Relaxed structures from a DFT study of Ca on Al's site in AlP (F-43m)

They can include metastable forms and reference structures, such as a clean host or a free molecule. Learned potentials proposed many of the starting structures, and made any amorphous part.

A periodic cell (Al26CaP27, charge -1), relaxed in r2SCAN with forces of up to 0.11 eV/Å left:
54
Lattice="-8.2175 0 8.2175 0 8.2175 8.2175 -8.2175 8.2175 0" pbc="T T T"
P -4.121 4.121 4.097
P -6.863 6.851 4.093
P -9.602 9.593 4.092
Al -2.749 2.74 5.468
Al -5.494 5.488 5.472
Al -8.234 8.216 5.463
P -6.855 4.109 6.834
P -9.601 6.843 6.834
P -4.115 6.848 6.842
P -12.342 9.594 6.833
P -6.858 9.587 6.837
P -9.599 12.336 6.837
Al -5.481 2.748 8.224
Al -2.78 5.448 8.229
Al -8.227 5.469 8.208
Al -10.972 8.217 8.202
Al -5.484 8.214 8.213
Al -8.229 10.959 8.207
Ca -8.211 16.318 8.232
P -9.602 4.11 9.581
P -6.855 6.842 9.58
P -12.342 6.852 9.573
P -9.598 9.586 9.578
P -4.117 9.591 9.582
P -12.342 12.307 9.573
P -6.86 12.336 9.577
P -14.938 9.732 9.715
P -9.788 14.883 9.768
Al -10.963 5.489 10.942
Al -5.492 10.957 10.945
Al -8.211 2.749 10.954
Al -13.692 8.24 10.961
Al -8.223 8.214 10.952
Al -2.78 8.201 10.976
Al -10.971 10.95 10.958
Al -13.702 13.676 10.951
Al -8.251 13.663 10.982
P -9.594 6.849 12.321
P -12.331 9.571 12.323
P -6.854 9.591 12.32
P -15.08 12.309 12.313
P -9.588 12.303 12.332
P -12.338 15.058 12.319
Al -10.97 8.236 13.684
Al -5.461 8.201 13.659
Al -13.695 10.95 13.681
Al -8.243 10.955 13.688
Al -16.423 13.668 13.658
Al -10.969 13.675 13.684
P -9.715 9.709 14.94
P -14.888 14.887 14.871
P -12.323 12.305 15.064
Al -10.967 10.956 16.41
Al -13.672 13.664 16.404

A periodic cell (Al26CaP27, charge +1), relaxed in r2SCAN with forces of up to 0.22 eV/Å left:
54
Lattice="-8.2175 0 8.2175 0 8.2175 8.2175 -8.2175 8.2175 0" pbc="T T T"
Al -5.522 2.932 2.696
Al -2.869 0.286 2.848
Al -8.299 5.469 2.927
P -4.117 4.224 4.103
P -6.883 6.892 4.143
P -9.599 9.698 4.186
Al -5.356 0.258 5.341
Al -2.71 2.934 5.509
Al -10.906 5.41 5.525
Al -5.524 5.507 5.508
Al -8.246 8.254 5.509
Al -5.468 10.921 5.452
P -6.864 4.08 6.849
P -9.586 6.849 6.85
P -12.248 9.69 6.83
P -4.16 6.892 6.865
P -6.885 9.652 6.864
P -9.537 12.568 6.904
Al -13.52 5.476 8.141
Al -8.223 5.452 8.21
Al -10.927 8.253 8.192
Al -5.527 8.255 8.224
Al -13.798 10.849 8.223
Al -8.229 11.057 8.21
Ca -8.241 15.491 8.213
Al -2.947 5.47 8.287
P -15.146 9.431 9.512
P -6.919 12.558 9.522
P -9.587 4.085 9.568
P -12.291 6.89 9.555
P -6.864 6.853 9.569
P -9.57 9.648 9.555
P -4.207 9.7 9.578
P -12.419 12.201 9.584
P -10.123 14.863 10.109
Al -5.542 5.409 10.888
Al -10.927 5.507 10.914
Al -13.726 8.23 10.926
Al -8.207 8.254 10.912
Al -16.425 10.861 10.856
Al -10.982 10.917 10.97
P -6.844 9.689 12.232
P -15.067 12.212 12.237
P -9.571 6.892 12.278
P -12.338 9.539 12.318
P -12.316 14.933 12.297
P -9.598 12.205 12.402
Al -8.15 5.475 13.497
Al -10.946 8.235 13.708
Al -8.237 10.852 13.78
P -14.57 14.874 14.553
P -9.535 9.441 15.124
P -12.26 12.219 15.05
Al -10.878 10.866 16.407

A periodic cell (Al26CaP27, atomic moments summing to 0.5 μB), relaxed in r2SCAN with forces of up to 0.20 eV/Å left:
54
Lattice="-8.2175 0 8.2175 0 8.2175 8.2175 -8.2175 8.2175 0" pbc="T T T"
Al -5.5 2.821 2.719
Al -2.824 0.122 2.805
Al -8.257 5.438 2.851
P -4.117 4.166 4.1
P -6.872 6.872 4.117
P -9.598 9.647 4.128
Al -5.412 0.12 5.396
Al -2.735 2.822 5.483
Al -10.95 5.469 5.487
Al -5.506 5.497 5.486
Al -8.237 8.245 5.48
P -6.866 4.111 6.843
P -9.595 6.867 6.84
P -12.306 9.647 6.838
P -6.864 9.625 6.844
P -4.138 6.871 6.853
P -9.573 12.429 6.861
Al -5.541 2.702 8.226
Al -13.587 5.441 8.179
Al -2.865 5.442 8.238
Al -8.228 5.481 8.208
Al -10.955 8.245 8.199
Al -5.5 8.244 8.217
Al -8.227 11 8.21
Ca -8.217 15.833 8.226
P -9.593 4.112 9.57
P -12.319 6.873 9.564
P -6.86 6.865 9.575
P -15.064 9.566 9.587
P -9.59 9.624 9.573
P -4.15 9.645 9.579
P -12.393 12.267 9.587
P -6.88 12.428 9.557
P -9.963 14.825 9.947
Al -8.208 2.702 10.894
Al -10.948 5.498 10.93
Al -5.505 5.47 10.931
Al -13.711 8.242 10.942
Al -8.216 8.243 10.937
Al -10.982 10.946 10.966
P -9.583 6.872 12.3
P -12.334 9.562 12.319
P -6.856 9.644 12.288
P -15.067 12.267 12.26
P -12.336 15.049 12.317
P -9.604 12.263 12.379
Al -8.195 5.444 13.572
Al -10.957 8.24 13.698
Al -13.688 10.947 13.67
Al -8.246 10.91 13.745
P -14.712 14.831 14.696
P -12.277 12.265 15.049
P -9.6 9.553 15.057
Al -10.911 10.913 16.407

A periodic cell (Al63CaP64, charge -1), relaxed in r2SCAN:
128
Lattice="-10.9567 0 10.9567 0 10.9567 10.9567 -10.9567 10.9567 0" pbc="T T T"
Al -5.474 5.472 0.007
Al -5.474 2.734 2.738
P -4.109 4.112 4.11
P -6.849 6.852 4.108
P -9.588 9.587 4.101
P -12.328 12.327 4.103
Al -8.219 2.734 5.484
Al -10.951 5.471 5.484
Al -5.478 5.482 5.48
Al -0.004 5.474 5.478
Al -8.223 8.223 5.475
Al -16.434 10.956 5.479
Al -10.958 10.955 5.468
Al -5.476 10.952 5.481
Al -13.693 13.692 5.475
Al -8.216 13.693 5.48
P -6.847 4.112 6.848
P -12.324 9.588 6.848
P -15.064 12.33 6.85
P -9.591 12.323 6.848
P -9.582 6.85 6.851
P -4.107 6.852 6.851
P -6.849 9.583 6.851
P -12.332 15.064 6.851
Al -13.695 5.474 8.219
Al -8.22 5.476 8.223
Al -10.957 8.215 8.218
Al -5.473 8.223 8.225
Al -13.697 10.954 8.217
Al -8.216 10.957 8.218
Al -16.438 13.692 8.221
Al -10.955 13.696 8.218
Al -5.476 13.692 8.22
Al -13.69 16.44 8.223
Al -8.214 16.43 8.218
P -9.585 4.104 9.588
P -12.324 6.846 9.59
P -6.848 6.851 9.585
P -15.066 9.588 9.589
P -9.586 9.587 9.588
P -4.101 9.586 9.591
P -17.81 12.327 9.586
P -12.326 12.327 9.588
P -6.846 12.323 9.593
P -15.062 15.064 9.582
P -9.59 15.066 9.592
P -12.325 17.814 9.589
Al -10.955 5.468 10.959
Al -5.479 5.473 10.953
Al -13.696 8.215 10.957
Al -8.216 8.216 10.96
Al -16.445 10.955 10.955
Al -10.956 10.957 10.958
Al -5.467 10.954 10.961
Al -19.147 13.721 10.979
Al -13.696 13.696 10.959
Al -8.216 13.696 10.958
Al -10.956 16.446 10.958
Al -13.729 19.139 10.983
Ca -10.949 21.868 10.965
P -12.326 4.104 12.329
P -9.587 6.846 12.327
P -15.063 6.851 12.332
P -17.812 9.587 12.325
P -12.325 9.587 12.328
P -6.845 9.587 12.328
P -15.066 12.323 12.323
P -9.585 12.326 12.329
P -4.102 12.326 12.331
P -17.78 15.087 12.329
P -12.322 15.067 12.324
P -6.85 15.064 12.334
P -15.093 17.772 12.329
P -9.587 17.815 12.327
P -20.384 12.489 12.487
P -12.504 20.368 12.506
Al -13.691 5.476 13.694
Al -16.439 8.223 13.691
Al -10.954 8.216 13.698
Al -19.147 10.981 13.724
Al -13.695 10.957 13.698
Al -8.215 10.953 13.699
Al -21.892 13.721 13.723
Al -16.433 13.693 13.698
Al -10.956 13.696 13.699
Al -19.172 16.431 13.698
Al -13.696 16.429 13.7
Al -8.222 16.441 13.692
Al -10.982 19.139 13.732
Al -16.435 19.167 13.699
Al -13.729 21.89 13.731
P -12.329 6.851 15.066
P -15.063 9.583 15.065
P -9.586 9.587 15.069
P -17.778 12.326 15.093
P -12.321 12.323 15.068
P -6.849 12.33 15.066
P -20.542 15.087 15.091
P -15.063 15.06 15.068
P -9.58 15.064 15.064
P -17.803 17.8 15.068
P -12.326 17.771 15.098
P -15.091 20.538 15.094
Al -13.689 8.223 16.441
Al -10.953 10.954 16.447
Al -13.694 13.692 16.439
Al -16.433 16.428 16.438
Al -19.171 19.167 16.436
Al -13.696 19.167 16.438
P -12.323 9.586 17.814
P -15.087 12.325 17.784
P -9.583 12.326 17.813
P -17.803 15.06 17.808
P -12.325 15.085 17.785
P -20.542 17.773 17.778
P -15.064 17.8 17.807
P -17.777 20.539 17.78
Al -21.888 19.14 19.142
Al -19.14 21.891 19.143
Al -13.718 10.979 19.153
Al -10.976 13.718 19.153
Al -16.432 19.167 19.175
P -12.478 12.481 20.393
P -20.365 20.369 20.367
P -15.086 15.085 20.545
P -17.773 17.771 20.545
Al -13.718 13.718 21.894
Al -19.139 19.139 21.889

A periodic cell (Al63CaP64, charge +1), relaxed in r2SCAN:
128
Lattice="-10.9567 0 10.9567 0 10.9567 10.9567 -10.9567 10.9567 0" pbc="T T T"
Al -5.488 2.781 2.739
Al -8.215 5.525 2.741
Al -2.822 0.109 2.821
Al -10.958 8.184 2.848
P -4.111 4.136 4.11
P -6.845 6.884 4.111
P -9.583 9.618 4.119
P -12.321 12.369 4.128
Al -5.479 0.078 5.479
Al -8.216 2.78 5.468
Al -2.739 2.781 5.488
Al -10.944 5.469 5.516
Al -5.478 5.507 5.478
Al -13.692 8.237 5.511
Al -8.218 8.238 5.487
Al -10.958 10.982 5.488
P -6.846 4.137 6.845
P -4.111 6.884 6.845
P -9.586 6.867 6.855
P -12.322 9.613 6.857
P -6.853 9.607 6.853
P -15.057 12.362 6.855
P -9.587 12.354 6.851
P -12.328 15.103 6.858
Al -8.135 0.111 8.135
Al -10.985 2.74 8.244
Al -5.467 2.781 8.216
Al -13.682 5.485 8.231
Al -8.224 5.49 8.224
Al -2.74 5.525 8.215
Al -16.403 8.237 8.221
Al -10.954 8.235 8.225
Al -5.487 8.239 8.218
Al -13.691 10.986 8.222
Al -8.219 10.98 8.219
Al -10.957 13.724 8.217
P -9.587 4.112 9.587
P -12.319 6.864 9.593
P -6.856 6.867 9.586
P -15.056 9.613 9.59
P -9.589 9.611 9.589
P -4.12 9.618 9.583
P -17.784 12.37 9.592
P -12.324 12.357 9.589
P -6.852 12.354 9.587
P -15.054 15.103 9.585
P -9.589 15.098 9.588
P -12.313 17.869 9.598
Al -13.67 2.74 10.93
Al -5.515 5.469 10.944
Al -8.242 2.742 10.983
Al -16.397 5.469 10.97
Al -10.956 5.479 10.956
Al -19.063 8.185 10.956
Al -13.687 8.235 10.958
Al -8.225 8.235 10.955
Al -2.847 8.186 10.957
Al -16.424 10.982 10.954
Al -10.956 10.982 10.956
Al -5.488 10.982 10.958
Al -13.696 13.724 10.955
Al -8.217 13.724 10.957
Al -10.956 16.468 10.956
Ca -10.954 21.418 10.957
P -12.325 4.112 12.325
P -15.057 6.867 12.327
P -9.593 6.864 12.32
P -17.793 9.619 12.33
P -12.324 9.611 12.324
P -6.857 9.613 12.322
P -15.061 12.354 12.325
P -9.589 12.357 12.324
P -4.129 12.369 12.321
P -17.813 15.071 12.326
P -12.323 15.098 12.323
P -6.859 15.104 12.328
P -9.597 17.868 12.314
P -20.51 12.347 12.358
P -15.128 17.766 12.353
P -12.686 20.287 12.686
Al -10.929 2.741 13.67
Al -13.688 5.489 13.688
Al -8.23 5.486 13.682
Al -16.425 8.239 13.694
Al -10.958 8.235 13.687
Al -5.51 8.237 13.692
Al -19.167 11.012 13.702
Al -13.693 10.981 13.693
Al -8.222 10.985 13.691
Al -16.445 13.707 13.698
Al -10.955 13.724 13.696
Al -13.707 16.433 13.708
P -12.327 6.867 15.057
P -15.059 9.607 15.059
P -9.589 9.612 15.055
P -17.787 12.332 15.082
P -12.325 12.355 15.061
P -6.855 12.362 15.057
P -20.543 15.071 15.056
P -15.072 15.068 15.072
P -9.584 15.103 15.055
P -17.811 17.804 15.059
P -12.353 17.765 15.129
P -15.11 20.539 15.11
Al -10.969 5.469 16.397
Al -13.694 8.239 16.425
Al -8.22 8.237 16.403
Al -16.434 10.963 16.435
Al -10.954 10.982 16.424
Al -19.172 13.707 16.424
Al -13.697 13.707 16.446
Al -16.435 16.448 16.436
P -20.517 17.765 17.74
P -12.329 9.619 17.792
P -15.081 12.332 17.788
P -9.593 12.369 17.784
P -17.798 15.067 17.798
P -12.325 15.071 17.813
P -15.058 17.804 17.812
P -17.762 20.539 17.762
Al -10.954 8.186 19.063
Al -13.701 11.011 19.168
Al -16.423 13.707 19.173
Al -19.162 16.433 19.162
P -20.18 20.286 20.181
P -12.358 12.346 20.512
P -15.056 15.071 20.544
P -17.741 17.765 20.517

A periodic cell (Al63CaP64, atomic moments summing to 0.5 μB), relaxed in r2SCAN:
128
Lattice="-10.9567 0 10.9567 0 10.9567 10.9567 -10.9567 10.9567 0" pbc="T T T"
Al -5.451 5.447 0.007
Al -5.488 2.751 2.741
Al -8.221 5.496 2.736
Al -2.813 0.047 2.812
Al -10.966 8.155 2.83
P -4.111 4.115 4.11
P -6.85 6.855 4.107
P -9.589 9.587 4.112
P -12.33 12.337 4.125
Al -5.479 0.017 5.478
Al -8.216 2.75 5.47
Al -2.742 2.751 5.487
Al -10.95 5.447 5.506
Al -0.007 5.448 5.452
Al -5.479 5.485 5.478
Al -13.698 8.202 5.499
Al -8.225 8.213 5.484
Al -10.965 10.95 5.481
Al -5.478 10.941 5.479
Al -8.221 13.676 5.475
P -6.847 4.115 6.846
P -4.109 6.855 6.848
P -15.064 12.331 6.85
P -9.586 6.84 6.857
P -12.328 9.581 6.854
P -6.853 9.578 6.851
P -9.594 12.316 6.852
P -12.331 15.072 6.858
Al -8.146 0.046 8.145
Al -5.47 2.751 8.215
Al -8.228 5.462 8.228
Al -2.737 5.497 8.22
Al -16.415 8.202 8.216
Al -10.961 8.204 8.223
Al -5.485 8.213 8.224
Al -8.223 10.947 8.222
Al -13.696 10.955 8.218
Al -10.957 13.694 8.218
Al -5.475 13.675 8.221
Al -8.211 16.407 8.211
P -9.59 4.085 9.59
P -12.325 6.831 9.589
P -6.857 6.84 9.586
P -15.06 9.581 9.585
P -9.593 9.578 9.592
P -4.114 9.587 9.588
P -17.789 12.337 9.584
P -12.327 12.328 9.587
P -6.854 12.316 9.594
P -15.055 15.072 9.583
P -9.595 15.068 9.594
P -12.32 17.837 9.594
Al -5.505 5.448 10.949
Al -19.085 8.156 10.947
Al -16.432 10.95 10.949
Al -10.957 5.454 10.957
Al -13.69 8.205 10.953
Al -8.224 8.204 10.96
Al -2.829 8.156 10.965
Al -5.483 10.949 10.965
Al -10.957 10.954 10.956
Al -19.183 13.677 10.977
Al -13.696 13.694 10.957
Al -8.219 13.694 10.956
Al -10.957 16.449 10.957
Ca -10.954 21.529 10.963
P -12.324 4.085 12.324
P -15.057 6.84 12.327
P -9.589 6.831 12.325
P -17.801 9.587 12.325
P -12.322 9.578 12.321
P -6.855 9.58 12.328
P -15.061 12.316 12.32
P -9.588 12.327 12.326
P -4.126 12.337 12.329
P -17.805 15.049 12.323
P -12.319 15.069 12.319
P -6.859 15.072 12.329
P -15.117 17.744 12.343
P -9.595 17.837 12.319
P -20.478 12.369 12.392
P -12.635 20.282 12.635
Al -13.686 5.463 13.685
Al -16.43 8.213 13.689
Al -10.953 8.204 13.69
Al -5.499 8.202 13.698
Al -13.692 10.947 13.691
Al -19.164 10.98 13.706
Al -8.219 10.955 13.695
Al -21.892 13.677 13.688
Al -16.439 13.676 13.693
Al -10.957 13.694 13.695
Al -19.179 16.411 13.692
Al -13.703 16.407 13.703
P -12.328 6.84 15.057
P -15.062 9.578 15.061
P -9.586 9.581 15.059
P -17.789 12.311 15.082
P -12.32 12.316 15.06
P -6.851 12.331 15.063
P -20.548 15.049 15.065
P -15.068 15.039 15.068
P -9.584 15.072 15.055
P -12.343 17.742 15.118
P -17.807 17.779 15.064
P -15.102 20.519 15.102
Al -13.69 8.213 16.429
Al -8.216 8.202 16.415
Al -10.948 10.949 16.432
Al -13.692 13.675 16.439
Al -16.435 16.411 16.436
P -12.325 9.587 17.8
P -15.08 12.311 17.79
P -9.585 12.337 17.788
P -17.803 15.039 17.803
P -12.323 15.047 17.806
P -20.527 17.744 17.753
P -15.063 17.778 17.807
P -17.769 20.519 17.769
Al -10.948 8.156 19.085
Al -13.705 10.979 19.166
Al -10.978 13.675 19.184
Al -13.691 16.41 19.179
P -20.238 20.284 20.238
P -12.39 12.365 20.481
P -15.065 15.047 20.548
P -17.753 17.743 20.527
Al -13.687 13.675 21.893

A periodic cell (Al26CaP27, charge +1), relaxed in r2SCAN with forces of up to 0.25 eV/Å left:
54
Lattice="-8.2175 0 8.2175 0 8.2175 8.2175 -8.2175 8.2175 0" pbc="T T T"
Al -0.047 2.592 2.607
Al -5.528 2.982 2.649
Al -8.327 5.544 2.845
Al -2.953 0.171 2.899
P -4.127 4.255 4.077
P -6.894 6.918 4.109
P -9.666 9.662 4.171
Al -5.43 0.506 5.383
Al -5.477 10.895 5.429
Al -2.695 2.983 5.476
Al -5.534 5.547 5.481
Al -8.265 8.259 5.486
Al -10.937 5.391 5.554
P -6.877 4.128 6.829
P -9.613 6.864 6.838
P -4.163 6.916 6.84
P -6.896 9.643 6.847
P -12.233 9.799 6.861
P -9.505 12.616 6.858
Al -13.453 5.461 8.095
Ca -8.106 15.526 8.083
Al -5.575 2.732 8.245
Al -8.249 5.466 8.2
Al -10.931 8.292 8.174
Al -5.536 8.258 8.215
Al -2.649 10.8 8.216
Al -8.218 11.09 8.168
Al -2.891 5.549 8.275
P -12.295 6.919 9.522
P -15.122 9.468 9.472
P -9.573 9.697 9.525
P -6.908 12.615 9.456
P -9.606 4.08 9.555
P -6.884 6.861 9.564
P -4.225 9.665 9.614
P -12.391 12.296 9.575
P -10.011 15.004 9.963
Al -5.595 5.394 10.89
Al -10.936 5.524 10.886
Al -13.73 8.256 10.905
Al -8.22 8.29 10.879
Al -10.99 10.964 10.944
P -9.571 6.92 12.24
P -6.909 9.794 12.187
P -15.106 12.149 12.2
P -12.323 9.556 12.283
P -9.623 12.293 12.348
P -12.649 14.872 12.608
Al -8.139 5.471 13.406
Al -10.946 8.25 13.688
Al -8.293 10.944 13.751
P -14.361 14.843 14.313
P -9.51 9.455 15.082
P -12.244 12.142 15.061

A periodic cell (Al63CaP64, charge +1), relaxed in r2SCAN with forces of up to 0.12 eV/Å left:
128
Lattice="-10.9567 0 10.9567 0 10.9567 10.9567 -10.9567 10.9567 0" pbc="T T T"
Al -5.41 5.352 0.057
Al -5.479 2.736 2.741
Al -2.734 5.448 2.735
Al -8.215 5.536 2.705
Al -10.945 13.645 2.707
Al -2.766 0.001 2.767
P -4.12 4.099 4.12
P -6.846 6.873 4.098
P -9.584 9.594 4.096
P -12.34 12.32 4.119
Al -5.322 0.235 5.321
Al -0.057 5.353 5.412
Al -8.233 2.849 5.454
Al -10.966 5.503 5.484
Al -5.468 5.511 5.469
Al -13.692 8.207 5.513
Al -8.221 8.235 5.474
Al -10.957 10.947 5.471
Al -5.471 10.945 5.474
Al -13.699 13.692 5.48
Al -8.215 13.658 5.463
P -6.845 4.16 6.845
P -9.588 6.864 6.846
P -4.097 6.871 6.846
P -6.845 9.587 6.846
P -9.59 12.308 6.846
P -12.324 9.583 6.856
P -15.073 12.342 6.915
P -12.355 15.035 6.874
Al -8.146 0.391 8.146
Al -11.025 2.804 8.231
Al -5.453 2.85 8.234
Al -8.229 5.508 8.23
Al -2.703 5.536 8.217
Al -10.96 8.208 8.23
Al -5.473 8.234 8.222
Al -13.685 10.922 8.239
Al -8.218 10.944 8.218
Al -10.96 13.663 8.219
Al -5.462 13.657 8.216
Al -8.208 16.331 8.21
Al -16.414 8.103 8.339
P -9.588 4.125 9.588
P -12.333 6.839 9.594
P -6.845 6.864 9.588
P -15.075 9.573 9.605
P -9.592 9.583 9.592
P -4.096 9.594 9.584
P -12.338 12.315 9.598
P -6.847 12.309 9.59
P -17.74 12.454 9.646
P -9.6 15.032 9.6
P -15.02 15.133 9.601
P -12.266 17.887 9.587
Al -18.977 8.105 10.921
Al -2.704 13.643 10.947
Al -10.938 16.455 10.94
Al -8.229 2.807 11.027
Al -10.966 5.465 10.968
Al -5.481 5.505 10.967
Al -13.693 8.194 10.972
Al -8.229 8.208 10.96
Al -10.963 10.941 10.963
Al -5.471 10.947 10.957
Al -16.414 10.971 10.966
Al -13.684 13.716 10.959
Al -8.219 13.664 10.961
Al -13.716 19.19 10.996
P -12.327 4.081 12.328
P -15.063 6.822 12.335
P -9.593 6.84 12.335
P -17.794 9.601 12.308
P -12.333 9.579 12.334
P -6.856 9.583 12.324
P -9.598 12.315 12.338
P -4.12 12.319 12.34
P -20.477 12.36 12.347
P -15.055 12.35 12.326
P -17.78 15.109 12.349
P -12.316 15.101 12.316
P -15.08 17.805 12.337
P -9.586 17.887 12.268
P -6.873 15.036 12.354
P -12.436 20.486 12.435
Al -16.421 8.22 13.686
Al -10.972 8.194 13.694
Al -5.512 8.207 13.693
Al -8.238 10.923 13.686
Al -19.171 10.992 13.694
Al -13.69 10.968 13.692
Al -16.438 13.702 13.704
Al -10.957 13.718 13.684
Al -19.19 16.427 13.713
Al -13.7 16.445 13.701
Al -10.997 19.19 13.718
P -20.548 15.01 15.041
P -9.6 15.133 15.021
P -12.335 6.823 15.064
P -15.053 9.59 15.053
P -9.603 9.572 15.075
P -17.778 12.308 15.067
P -6.914 12.344 15.072
P -12.324 12.351 15.055
P -15.063 15.071 15.064
P -17.813 17.805 15.091
P -12.336 17.804 15.082
P -15.124 20.517 15.124
Al -8.338 8.103 16.417
Al -13.686 8.22 16.422
Al -10.964 10.971 16.413
Al -13.701 13.702 16.438
Al -16.441 16.413 16.441
P -9.645 12.454 17.739
P -20.577 17.6 17.725
P -12.307 9.6 17.793
P -15.064 12.308 17.78
P -17.789 15.013 17.79
P -12.348 15.107 17.783
P -15.09 17.803 17.813
P -18.249 20.249 18.253
Al -10.92 8.108 18.977
Al -13.691 10.991 19.173
Al -13.712 16.426 19.191
P -19.862 20.18 19.863
P -12.344 12.357 20.482
P -15.038 15.007 20.548
P -17.722 17.599 20.578
Ca -21.606 21.514 21.616

A periodic cell (Al26CaP27, charge +1), relaxed in r2SCAN with forces of up to 0.16 eV/Å left:
54
Lattice="-8.2175 0 8.2175 0 8.2175 8.2175 -8.2175 8.2175 0" pbc="T T T"
Al -5.657 8.21 2.634
Al -5.277 2.726 2.692
Al -8.06 5.345 2.89
Al -10.902 8.141 2.853
P -3.998 4.127 4.109
P -9.548 9.591 4.13
P -6.802 6.808 4.208
Al -7.756 2.793 5.448
Al -5.278 5.54 5.51
Al -13.7 8.175 5.54
Al -8.21 8.212 5.509
Al -10.912 10.939 5.514
Al -5.58 10.987 5.451
Al -11.069 5.515 5.581
P -6.678 4.224 6.896
P -9.6 6.855 6.86
P -3.885 6.947 6.892
P -12.332 9.597 6.859
P -6.829 9.577 6.874
P -9.547 12.328 6.864
Al -11.015 2.998 8.128
Ca -0.748 8.339 8.055
Al -8.178 5.532 8.212
Al -10.988 8.219 8.227
Al -5.384 8.252 8.205
Al -8.21 10.94 8.237
Al -5.649 13.806 8.235
Al -13.715 10.898 8.277
Al -10.913 13.594 8.307
P -15.188 9.606 9.517
P -3.877 9.564 9.506
P -9.564 4.171 9.557
P -12.394 6.874 9.577
P -6.783 6.895 9.563
P -9.602 9.592 9.595
P -6.803 12.247 9.643
P -12.375 12.305 9.603
P -9.663 14.704 9.96
Al -8.214 2.742 10.927
Al -10.95 5.539 10.911
Al -8.18 8.244 10.922
Al -11.075 10.866 10.925
Al -5.498 5.478 10.971
P -12.541 9.576 12.228
P -6.678 9.561 12.234
P -9.566 6.898 12.285
P -15.137 12.364 12.298
P -12.363 15.065 12.359
P -9.817 11.964 12.695
Al -11.03 8.315 13.448
Al -8.21 5.518 13.7
P -9.894 10.329 14.329
P -15.169 15.146 15.049
P -12.536 12.427 15.087

A periodic cell (Al63CaP64, charge +1), relaxed in r2SCAN:
128
Lattice="-10.9567 0 10.9567 0 10.9567 10.9567 -10.9567 10.9567 0" pbc="T T T"
Al -5.596 5.538 0.061
Al -5.422 2.742 2.713
Al -5.503 8.216 2.741
Al -13.677 10.924 2.758
P -4.082 4.11 4.105
P -6.859 6.835 4.124
P -9.595 9.578 4.115
P -12.314 12.333 4.096
Al -10.721 5.649 5.311
Al -5.597 10.896 5.415
Al -8.109 2.723 5.461
Al -5.445 5.486 5.473
Al -0.003 5.479 5.475
Al -13.697 8.223 5.511
Al -8.224 8.216 5.478
Al -16.401 10.947 5.482
Al -10.961 10.959 5.472
Al -13.672 13.691 5.478
Al -8.248 13.692 5.463
P -15.042 12.322 6.847
P -9.599 12.323 6.85
P -12.319 15.066 6.849
P -6.795 4.109 6.851
P -9.569 6.839 6.914
P -4.082 6.855 6.851
P -12.323 9.591 6.856
P -6.877 9.557 6.874
Al -10.562 2.797 8.165
Al -8.108 5.499 8.236
Al -16.426 8.193 8.235
Al -10.985 8.227 8.241
Al -5.422 8.247 8.217
Al -19.086 10.884 8.231
Al -8.247 10.948 8.222
Al -13.696 10.95 8.233
Al -16.395 13.682 8.231
Al -10.963 13.691 8.222
Al -5.581 13.702 8.209
Al -13.672 16.437 8.224
Al -8.247 16.447 8.219
Al -13.799 5.49 8.341
P -12.331 6.835 9.606
P -6.78 6.888 9.603
P -15.062 9.574 9.597
P -9.595 9.573 9.602
P -4.035 9.644 9.588
P -17.774 12.323 9.592
P -12.323 12.317 9.597
P -6.881 12.315 9.6
P -15.042 15.067 9.592
P -9.599 15.065 9.592
P -12.314 17.819 9.585
P -9.453 4.168 9.652
Al -13.804 2.933 10.927
Al -5.462 10.975 10.942
Al -8.251 19.197 10.945
Al -10.933 5.495 10.972
Al -13.709 8.211 10.979
Al -8.191 8.227 10.962
Al -16.435 10.939 10.972
Al -10.967 10.943 10.97
Al -19.094 13.68 11.029
Al -13.697 13.678 10.962
Al -8.248 13.691 10.965
Al -16.402 16.429 10.966
Al -10.96 16.441 10.956
Al -13.677 19.157 10.993
P -12.309 4.118 12.314
P -15.087 6.846 12.34
P -9.555 6.855 12.332
P -17.825 9.584 12.33
P -12.327 9.572 12.341
P -6.81 9.594 12.322
P -15.063 12.315 12.339
P -9.596 12.312 12.342
P -4.034 12.33 12.273
P -20.503 12.398 12.35
P -12.325 15.057 12.323
P -15.059 17.789 12.334
P -9.594 17.799 12.337
P -6.879 15.039 12.36
P -17.748 15.085 12.35
P -12.387 20.449 12.425
Al -13.689 5.489 13.694
Al -10.936 8.215 13.7
Al -13.71 10.934 13.701
Al -19.215 10.97 13.664
Al -8.192 10.952 13.688
Al -21.872 13.699 13.697
Al -16.43 13.675 13.717
Al -10.987 13.673 13.686
Al -19.152 16.428 13.704
Al -13.7 16.4 13.689
Al -8.225 16.435 13.7
Al -16.413 19.17 13.701
Al -10.962 19.156 13.714
P -17.851 12.321 15.042
P -6.782 12.313 15.028
P -12.319 6.857 15.06
P -15.086 9.574 15.069
P -9.556 9.584 15.062
P -12.331 12.307 15.079
P -9.573 15 15.079
P -20.552 15.091 15.067
P -15.054 15.056 15.093
P -17.787 17.805 15.064
P -12.352 17.754 15.114
P -15.057 20.537 15.082
Al -13.689 8.222 16.428
Al -10.933 10.943 16.421
Al -13.801 13.57 16.42
Al -16.445 16.425 16.443
Al -19.152 19.164 16.44
P -15.266 12.292 17.726
P -12.308 9.603 17.801
P -9.453 12.263 17.752
P -17.853 15.081 17.787
P -20.551 17.8 17.777
P -15.051 17.775 17.811
P -17.745 20.517 17.783
P -12.613 14.592 18.275
Al -13.809 10.988 18.98
Al -21.871 19.167 19.169
P -12.696 12.999 19.873
P -17.846 17.823 20.547
P -20.488 20.509 20.466
P -15.264 15.141 20.578
Ca -11.317 11.236 21.603
